Simulation summary

Formula  Space group  Method  Volume [Å³/atom]  measured
monoclinic Ti₄V₂Ga₂Ge₄C₃  C2  r2SCAN  13.8  -
hexagonal stannous sulfide  P6₃mc  r2SCAN+rVV10  27.4  SnS (Pnma): volume = 24.54 Å³/atom (diffraction)